Crystal; Symmetry; Case; Theory; Calculated energy band gap [eV]; experimental value
Zr2N2Se; P63/mmc, no. 194; +1% biaxial strain parallel to (0001), zero out-of-plane strain; GLLB-SC; 1.4; -
ordered Sn0.5Ge0.25Si0.25; Pmm2, no. 25; at 1 GPa; hybrid DFT (HSE06); 0.0; -
GaInBP3; P63mc, no. 186; -; AM05; 0.0; -
zircon-type LuVO4; I41/amd; +2.4% uniaxial strain along [001], other dimensions held; DD-r²SCANH; 5.4; unstrained LuVO4 (I41/amd): band gap 3.87 eV (luminescence excitation spectra)
Al9WMo2; Fmmm, no. 69; -; HISS; 0.0; -
LiIrTe2; P-3m1; -; hybrid DFT (HSE06); 0.6; -
Pt2Zr3HfN2; P3m1, no. 156; -; r²SCAN+rVV10; 0.0; -
SrAl4S7; C2/c; +1% uniaxial strain along [010]; DD-RSH-CAM; 4.7; -
LaCuHfS4; Imma; -; hybrid DFT (HSE06); 1.3; -
Sn2Ge2SSe3; Pm, no. 6; (001)-plane biaxial strain: +1%; hybrid DFT (HSE06); 1.2; -
Ca2VO3; C2/m; -; DFT (r2SCAN); 1.5; -
Ti3Se2S4; C2/m; at 4 GPa; HSE06+D3(BJ); 0.0; -
CaZnSn; P4/nmm; -; HSEsol; 0.0; -
GaAgZr2; P4/mmm, no. 123; -; HISS; 0.0; -
B4P2AsSb; R3m, no. 160; at 3 GPa; N12-SX; 0.8; -
PbN3Cl; P21/m; +1.6% uniaxial strain along [001]; HISS; 4.2; -
AlScY2S6; R3, no. 146; -; hybrid DFT (HSE06); 2.9; -
ordered Na2Se0.25S0.75; Pm-3m, no. 221; -; evGW0@r²SCAN; 4.4; -
La2SSeH2; P-3m1, no. 164; -; HISS+SOC; 3.3; -
NbK3O4; Imm2, no. 44; fixed Tl3NbO4 cell; hybrid DFT (HSE06); 4.3; -
CuLaO3; Ama2, no. 40; -; revPBE0; 3.2; -
CrB-type CaSi; -; uniaxial strain ∥ [100]: -1%; DFT (r2SCAN); 0.0; -
wurtzite InSb; -; -; N12-SX; 0.3; InSb (F-43m): band gap 0.17 eV (298 K)
Zn4Cu2Rh; I4/mmm, no. 139; -; PBEsol+DMFT; 0.0; -